Compound & Space group & Case & Functional & Remark & Result & measured \\
\hline
intermetallic HfTiMoNi & F-43m, cubic & - & AM05 & - & E$_f$ -0.2 eV per atom & - \\
LiLa$_2$CuO$_2$S$_2$ & P-4m2, tetragonal & +1.6% (100) biaxial strain & HISS & - & theoretical electronic band gap 3.7 eV & - \\
Au2Te2Se & C2/m & - & HSE06 & - & Debye temperature (elastic) 183.2 K & - \\
RbKTe5 & Cm & - & PBEsol & - & crystallographic density D$_x$ 4.905 g cm⁻³; avg. NN distance r$_{NN}$ 3.095 Å; unit cell dimension a 11.20 Å; lattice parameter b 9.005 Å; c-axis lattice parameter 5.794 Å; β (conventional cell) 117.9 ° & - \\
intermetallic Mg$_4$NiGa & I422, tetragonal & - & AM05 & - & E$_f$ -0.2 eV per atom & - \\
CaAuAs (calcium gold arsenide) & P-6m2, hexagonal & - & PBEsol & - & E$_f$ -0.8 eV per atom & - \\
intermetallic CuAl$_3$ & P4/nmm, tetragonal & - & PBEsol & - & cell volume per atom 15 Å³/atom & - \\
intermetallic ScPdGa & P-6m2, hexagonal & - & HSE12 & - & theoretical electronic band gap 0.0 eV & - \\
intermetallic ScZrNi$_4$Ga$_2$ & P-6m2, hexagonal & - & HSE06 & - & cell volume per atom 14 Å³/atom & - \\
AlB$_2$N$_3$ & Imm2, orthorhombic & external pressure of 20 GPa & r2SCAN & - & theoretical electronic band gap 3.6 eV & - \\
η-AuSn$_4$ & Ccce, orthorhombic & uniaxial strain ∥ [100]: -1.5% & MVS & - & theoretical electronic band gap 0.0 eV & - \\
BaRaZrSnO$_6$ & F-43m, cubic & - & LDA & doubtful & directional harmonic mean hole mass ⟨1/m$_h$*⟩⁻¹ 1.204 m0 & - \\
α-CF$_4$ & C2/c, monoclinic & external pressure of 4 GPa & LDA & - & theoretical electronic band gap 10.1 eV & - \\
zinc-blende AlN & - & external pressure of 3 GPa & r2SCAN & - & theoretical minimum direct band gap 5.028 eV & AlN (F-43m): smallest direct gap 5.93 eV (film, spectroscopic ellipsometry) \\
ordered Ti$_{0.75}$Zr$_{0.25}$ & Cmmm, orthorhombic & - & r2SCAN & - & cell volume per atom 19 Å³/atom & - \\
TiMo$_2$Si$_2$C$_5$ & R3m, rhombohedral & +2% (0001) biaxial strain & r2SCAN & - & relative change in the (0001) interplanar spacing -1.358 % & - \\
Pb4MgSe2Te3 & R3m & - & HSE06 & - & theoretical electronic band gap 0.9 eV & - \\
InGa$_2$Al$_2$As$_5$ (indium gallium aluminum arsenide) & I-4m2, tetragonal & uniaxial strain ∥ [110]: +3% & HSE06 & without LO-TO splitting & top zone-centre optical mode 378 cm^-1 & - \\
CsKLi$_4$AsP & Pmm2, orthorhombic & - & PBEsol+D3(BJ) & - & E$_f$ -0.6 eV per atom & - \\
IrC$_2$ (iridium carbide) & Immm, orthorhombic & - & r2SCAN & - & E$_f$ 1.0 eV per atom & - \\
LaNiSb (lanthanum nickel antimonide) & F-43m, cubic & - & PBEsol & - & lowest optical phonon frequency at Γ (imaginary shown as negative) 123.3 cm^-1; Δn (n$_e$ − n$_o$) 0.000 & - \\
intermetallic MoRh$_2$Al & P4/mmm, tetragonal & - & PBEsol & - & lowest optical phonon frequency at Γ (imaginary shown as negative) 144.4 cm^-1 & - \\
intermetallic Mg$_2$NiAg & P4/mmm, tetragonal & - & r2SCAN & - & cell volume per atom 16 Å³/atom & - \\
SiHF3 & Cmc21 & at 3 GPa & HSE06+D3 & - & theoretical minimum direct band gap 10.17 eV & - \\